Calculated properties

compound & symmetry & system & functional & remark & result & measured \\
\hline
Au₃Cu & #221 & - & LDA (VWN) & doubtful & DOS near EF (about ±0.2 eV) 0.331 states/eV per atom & - \\
Sc2Ni2Ge & Immm & - & PET-OMat-S (machine-learned potential) & - & minimum optical phonon frequency ω_min at the Γ point (imaginary modes negative) 89.04 1/cm & - \\
Co₄CuAgAl₂ & #65 & - & PBEsol+SOC & - & total magnetic moment per atom 0.5 μ_B/atom & - \\
AlBN₂ & #115 & under 5 GPa & WC & - & calculated energy gap 3.0 eV & - \\
Ag₂ZnGeS₂Se₂ & #42 & - & DFT (PBEsol) & without LO-TO splitting & top zone-centre optical mode 338 1/cm & - \\
BaRaCaSeO₆ & #216 & - & r2SCAN+D3(BJ) & - & ΔHf -2.4 eV atom⁻¹ & - \\
Cu₂GaBTeSe₃ & #1 & - & DFT (PBEsol) & - & ΔHf -0.2 eV atom⁻¹ & - \\
pyrite-type PtSb2 & Pa-3 & - & HISS & - & mean atomic volume 22 Å³ per atom & volume = 22.28 Å³/atom (diffraction) \\
Pb3MgSe2Te2 & R3m & +2% biaxial strain in the (10-10) plane, other dimensions held & DFT (PBEsol) & - & E(ε) − E(0) 7.790 meV atom⁻¹; average in-plane normal stress (+ tensile, − compressive) 2.038 GPa & - \\
Nb₆Mn₄AgPd & #139 & - & HISS & - & mean atomic volume 15 Å³ per atom & - \\
rutile-type ZrO₂ & #136 & under 4 GPa & DFT (PBEsol) & - & mean atomic volume 12 Å³ per atom & ZrO2 (P21/c) at ambient pressure: volume = 11.88 Å³/atom (diffraction) \\
GeSi₂ & #119 & - & DFT (PBEsol) & - & minimum optical phonon frequency ω_min at the Γ point (imaginary modes negative) 94.61 1/cm; average κL at 300 K 63.79 W/m-K; phonon thermal conductivity perpendicular to the c-axis at 300 K 68.26 W/m-K; average lattice thermal conductivity of the isotopically pure crystal at 300 K 71.77 W/m-K & - \\
LaSc₂Br₃At₆ & #8 & - & DFT-LDA & - & mean atomic volume 37 Å³ per atom & - \\
BaZnGe & Cmcm & - & HSE06 hybrid DFT & - & calculated energy gap 0.0 eV & - \\
LaYCu₂S₄ & #164 & - & HSE06 hybrid DFT & - & calculated direct gap Eg,dir 3.417 eV & - \\
Ba₂HgGe & #225 & - & DFT (PBEsol) & - & DOS near EF (about ±0.2 eV) 0.142 states/eV per atom; polycrystalline shear modulus in the Voigt-Reuss-Hill approximation 20.00 GPa; VRH-averaged elastic modulus E 49.88 GPa; stiffness matrix element C11 54.07 GPa; stiffness matrix element C12 22.30 GPa; stiffness matrix element C44 23.32 GPa & - \\
Ti4InN2S & P-6m2 & - & RPA@r2SCAN & - & ΔHf -1.4 eV atom⁻¹ & - \\
Li₂O & #136 & biaxially strained by -1.2% in the (110) plane & r2SCAN+D3(BJ)-ATM & - & static dielectric constant κ 7 & unstrained Li2O (Fm-3m): static permittivity = 8.1 (single crystal, 298 K) \\
Pt₂Te & #194 & +4.5% strain applied along the [11̄00] axis & CHGNet 0.3.0 (machine-learned potential) & without LO-TO splitting & top zone-centre optical mode 151 1/cm & - \\
BaSrBiF & #129 & - & DFT (PBEsol) & doubtful & static dielectric constant κ 20 & - \\
cubic SrCl₂ & - & biaxially strained by +2.4% in the (111) plane & evGW0@r2SCAN & - & calculated energy gap 8.0 eV & unstrained SrCl2 (Fm-3m): band gap = 7.5 eV \\
TaNb₂Ru & #216 & - & PET-OMat-S (machine-learned potential) & - & polycrystalline P-wave velocity 5.252 km/s; speed of sound (shear waves, polycrystal) 2.624 km/s; elastic-constant Debye temperature TD 341.4 K & - \\
Bi₂OS₂ & #129 & [001]–[100] shear strain: +6.75% & rVV10 & - & E(ε) − E(0) 4.322 meV atom⁻¹; shearing stress 0.889 GPa & - \\
Cd₂OTe & #62 & - & r2SCAN meta-GGA & - & mean atomic volume 23 Å³ per atom & - \\